O₃Re (space group P6₃22, hexagonal) by MACE-MPA-0 (machine-learned potential) -> volume per atom 12.0 Å^3/atom; vs measured: O3Re (Pm-3m): volume = 13.02 Å³/atom (diffraction)
Ge₂Si (space group Pmn2₁, orthorhombic), uniaxial strain ε = -1.5% along [001] by LDA -> volume per atom 21.1 Å^3/atom
ordered Si₀.₅Ge₀.₃Sn₀.₂ (space group R3m, rhombohedral) by r²SCAN -> volume per atom 23.6 Å^3/atom
AlOs₂W (space group Fm3̄m, cubic) by r²SCAN -> volume per atom 14.3 Å^3/atom
ordered KCl₀.₈Br₀.₂ (space group R3̄m, rhombohedral) by GGA-PBE -> volume per atom 33.8 Å^3/atom
As₇La₂Ni₉V₃ (space group P6̄, hexagonal) by GGA-PBE -> volume per atom 14.6 Å^3/atom
ordered Ge₀.₅Si₀.₅O₂ (space group P2₁, monoclinic), (001) biaxial strain, ε = +1.5% by PET-MAD-S 1.6 (machine-learned potential) -> volume per atom 14.9 Å^3/atom
Re₄SSe₅Te₂ (space group Pm, monoclinic) by PBE+D3(BJ) -> volume per atom 20.6 Å^3/atom
GeS (space group P63/mmc) by GGA-PBE -> volume per atom 20.7 Å^3/atom; vs measured: GeS (Pnma): volume = 20.48 Å³/atom (diffraction)
ordered Sn₀.₅Ge₀.₅ (space group P6̄m2, hexagonal), (112̄0) biaxial strain, ε = +1% by GGA-PBEsol -> volume per atom 28.9 Å^3/atom
AuCr₂Li₃O₆ (space group C2/m, monoclinic) by PBE+U -> volume per atom 9.9 Å^3/atom
willemite-II N₄Si₃ (space group I4̄3d, cubic), (001) biaxial strain, ε = +2% by GGA-PBEsol -> volume per atom 9.8 Å^3/atom; vs measured: unstrained N4Si3 (P63/m): volume = 10.42 Å³/atom (diffraction)
MoN₂Ti (space group P3m1, trigonal) by SevenNet-l3i5 (machine-learned potential) -> volume per atom 10.1 Å^3/atom
CrO₄S (space group Pnma, orthorhombic) by PBE+U -> volume per atom 13.0 Å^3/atom
LiSc2Pt (space group Fm-3m) by SCAN -> volume per atom 17.7 Å^3/atom
rutile F₂Mn by GGA-PBEsol -> volume per atom 13.2 Å^3/atom; vs measured: volume = 13.11 Å³/atom (diffraction)
LiO₃Os (space group R3̄c, rhombohedral), (0001) biaxial strain, ε = +1.5% by r²SCAN -> volume per atom 9.9 Å^3/atom
O₉Pb₃Ti₂Zr (space group Pmm2, orthorhombic), (001) biaxial strain, ε = -0.5% by PET-MAD-S 1.6 (machine-learned potential) -> volume per atom 13.5 Å^3/atom
Ba₂Bi (space group I4/mmm, tetragonal), (001) biaxial strain, ε = -1% by PET-OMAD-S (machine-learned potential) -> volume per atom 42.5 Å^3/atom
S₄SnSr₂ (space group Ama2, orthorhombic) by GGA-PBEsol -> volume per atom 26.2 Å^3/atom; vs measured: volume = 26.61 Å³/atom (diffraction)
ordered Sn₀.₅Si₀.₅O₂ (space group I4₁/amd, tetragonal) by GGA-PBE -> volume per atom 11.0 Å^3/atom
HIKNa (space group P4mm, tetragonal) by WC -> volume per atom 31.4 Å^3/atom
SiO2 (space group P6222), +1.5% biaxial strain in the (11-20) plane by BKS (force field) -> volume per atom 14.0 Å^3/atom; vs measured: unstrained SiO2 (P6222): volume = 13.23 Å³/atom (diffraction)
BeCd₂MgSe₄ (space group Pmm2, orthorhombic) by PET-OMat-S (machine-learned potential) -> volume per atom 25.6 Å^3/atom
GaN₆Sc₅ (space group P4/mmm, tetragonal) by PET-OMat-S+D3(BJ) (machine-learned potential) -> volume per atom 11.0 Å^3/atom
N₃NbTiZr (space group I4mm, tetragonal) by PET-OMat-S (machine-learned potential) -> volume per atom 11.1 Å^3/atom
Ag₃In₂Sn₂ (space group C2/m, monoclinic) by GGA-PBE -> volume per atom 22.7 Å^3/atom
AuCu3-type LaSn₃ by r²SCAN -> volume per atom 27.6 Å^3/atom; vs measured: volume = 27.17 Å³/atom (diffraction)
CoMo (space group R3̄m, rhombohedral) by PET-OMat-S (machine-learned potential) -> volume per atom 13.3 Å^3/atom
ordered Sn₀.₂₅Ge₀.₇₅O₂ (space group Pmmm, orthorhombic), (001) biaxial strain, ε = +1.5% by GGA-PBE -> volume per atom 10.8 Å^3/atom
GeO (space group P4/nmm), at 0.5 GPa by r2SCAN+rVV10 -> volume per atom 13.4 Å^3/atom
ordered SnS₀.₅Se₀.₅ (space group C2/m, monoclinic) by GGA-PBEsol -> volume per atom 24.9 Å^3/atom